Calculated properties

Within DFT-r2SCAN, NaCu$_{2}$AuO$_{4}$ (space group #131) is found to have a mean atomic volume of 10.9 Å3/atom.
Within DFT-r2SCAN, Na2RhO3 (space group C2/m) is found to have a mean atomic volume of 11.1 Å3/atom.
Within DFT-r2SCAN, CuNiCl$_{4}$ (space group #82) is found to have a mean atomic volume of 24.6 Å3/atom.
Ba$_{3}$Co$_{2}$FeO$_{8}$ (space group #11) was studied in r2SCAN+U, where its mean atomic volume equals 14.1 Å3/atom.
Within r2SCAN+rVV10, RbCuCl$_{2}$ (space group #12) is found to have a mean atomic volume of 27.1 Å3/atom.
SbICl2 (space group P21/m) was studied in rev-vdW-DF2, where its mean atomic volume equals 31.8 Å3/atom.
Measurements on NbBO4 (I41/amd) find a volume of 8.81 Å³/atom (diffraction). NbBO4 (space group I41/a) was studied in r2SCAN+rVV10, where its mean atomic volume equals 8.1 Å3/atom.
Within DFT-PBE, Hf$_{2}$SbS$_{4}$Br$_{3}$ (space group #147) is found to have a mean atomic volume of 33.4 Å3/atom.
AgYTe$_{2}$ (space group #164) was studied in r2SCAN+rVV10, where its mean atomic volume equals 28.4 Å3/atom.
MnCo2B3 (space group Pnma) was studied in DFT-r2SCAN, where its mean atomic volume equals 7.9 Å3/atom.
Be$_{2}$SiF$_{8}$ (space group #164) was studied in r2SCAN+rVV10, where its mean atomic volume equals 9.1 Å3/atom.
Mn2F5 (space group C2/m) was studied in r2SCAN+U, where its mean atomic volume equals 13.3 Å3/atom.
Within r2SCAN+D3, silicon tetrahydride (SiH$_{4}$) (space group #121) is found to have a mean atomic volume of 12.7 Å3/atom.
CsFeVO4 (space group C2) was studied in r2SCAN+U, where its mean atomic volume equals 20.1 Å3/atom.
ErMnSi (space group #62) was studied in DFT-r2SCAN, where its mean atomic volume equals 18.5 Å3/atom.
NaLiSr2F6 (space group Fm-3m) was studied in DFT-PBE, where its mean atomic volume equals 12.9 Å3/atom.
CuS6 (space group C2) was studied in DFT-PBE, where its mean atomic volume equals 37.4 Å3/atom.
PrBeB (space group #194) was studied in DFT-PBE, where its mean atomic volume equals 15.9 Å3/atom.
Mg$_{3}$MnO$_{4}$ (space group #221) was studied in r2SCAN+U, where its mean atomic volume equals 9.8 Å3/atom.
K$_{2}$FeF$_{4}$ (space group #139) was studied in r2SCAN+U, where its mean atomic volume equals 16.0 Å3/atom.
Within DFT-r2SCAN, TiPt2 (space group I4/mmm) is found to have a mean atomic volume of 15.6 Å3/atom.
AuGaTe$_{2}$ (space group #72) was studied in r2SCAN+rVV10, where its mean atomic volume equals 28.6 Å3/atom.
Ba$_{2}$CoSbO$_{6}$ (space group #15) was studied in r2SCAN+U, where its mean atomic volume equals 13.3 Å3/atom.
Li3MgPt2Sb2 (space group I-42d) was studied in DFT-r2SCAN, where its mean atomic volume equals 16.4 Å3/atom.